Computed values

PBEsol run on ordered Hf0.5Ti0.5Si (Pmn2_1, no. 31) finished: volume = 15.7 Å³/atom
PBE run on Ag2S (silver sulfide) (Pn-3m, no. 224) finished: volume = 26.9 Å³/atom; vs measured: Ag2S (P21/c): volume = 17.97 Å³/atom (diffraction)
r2SCAN run on InAlP2 (Cm) finished: volume = 22.9 Å³/atom
LDA run on α-germanium selenide finished: volume = 21.8 Å³/atom; vs measured: volume = 22.91 Å³/atom (diffraction)
PBEsol run on A-type yttrium oxide (P-3m1, no. 164) finished: volume = 13.2 Å³/atom; vs measured: Y2O3 (Ia-3): volume = 14.81 Å³/atom (diffraction)
WC run on NiPtCd2Al8 (P2/m, no. 10) finished: volume = 18.4 Å³/atom
PBEsol run on TiNbAl6 (Cmmm, no. 65) finished: volume = 15.6 Å³/atom
PBE run on ordered In0.4Ga0.2Al0.4Sb (R3m, no. 160) finished: volume = 32.6 Å³/atom
PW91 run on Li2GeO3 (Cmc21) finished: volume = 11.2 Å³/atom; vs measured: volume = 10.66 Å³/atom (diffraction)
MACE-MPA-0+D3(BJ) (machine-learned potential) run on rhombohedral lanthanum aluminate finished: volume = 10.9 Å³/atom; vs measured: volume = 11.05 Å³/atom (diffraction)
EAM (force field) run on Fe3PtNi2 (Cmmm, no. 65) finished: volume = 11.5 Å³/atom
PBE+D3(BJ) run on Mo3S4Te2 (Cm, no. 8) finished: volume = 19.4 Å³/atom
PBEsol run on CrTaC2 (R-3m, no. 166) finished: volume = 9.8 Å³/atom
optB88-vdW run on CsCl-type AlCo finished: volume = 11.5 Å³/atom
r2SCAN run on Li2PbGeS4 (I-42m, no. 121) finished: volume = 20.9 Å³/atom
PBE run on GaAl2PSb2 (P3m1, no. 156) finished: volume = 26.8 Å³/atom
PBE+D3(BJ) run on 1T-platinum diselenide finished: volume = 19.8 Å³/atom; vs measured: volume = 20.18 Å³/atom (diffraction)
LDA run on MoAsBr (R3m, no. 160) finished: volume = 19.2 Å³/atom
PBEsol run on ordered In0.25Al0.25Ga0.5As0.25P0.25Sb0.5 (Cm, no. 8) finished: volume = 26.2 Å³/atom
PBEsol run on YAlN2 (P3m1, no. 156) finished: volume = 14.0 Å³/atom
PBE run on LiAg (I4_1/amd, no. 141) finished: volume = 16.9 Å³/atom; vs measured: LiAg (Pm-3m): volume = 15.90 Å³/atom (diffraction)
PBE run on Cs2PbGeI6 (P4/m, no. 83) finished: volume = 47.1 Å³/atom
r2SCAN run on Ba2MnCoO6 (P-3m1, no. 164) finished: volume = 13.4 Å³/atom
PBEsol run on ordered W0.5Mo0.5TeO6 (P4/mmm, no. 123) finished: volume = 13.6 Å³/atom
PBEsol run on YScNb2O8 (P2, no. 3) (remark: doubtful) finished: volume = 11.6 Å³/atom
PET-OMAD-S (machine-learned potential) run on Sc3InN4 (Pmmm) finished: volume = 11.5 Å³/atom
PBE+D3(BJ) run on ordered AlTe0.375Se0.375S0.25 (Pm, no. 6) finished: volume = 25.9 Å³/atom
PBEsol run on ordered W0.6Mo0.4 (C2/m, no. 12) finished: volume = 15.6 Å³/atom
PBE run on ordered PbTe0.5Se0.5 (P4/mmm, no. 123) finished: volume = 32.9 Å³/atom
PBEsol run on ordered In0.625Ga0.375Te (C2, no. 5) finished: volume = 29.5 Å³/atom
PBEsol run on NbWTi2O8 (Immm) finished: volume = 10.9 Å³/atom
PBE+D3(BJ) run on ScAgP2S6 (P-31c) finished: volume = 20.5 Å³/atom; vs measured: volume = 21.28 Å³/atom (diffraction)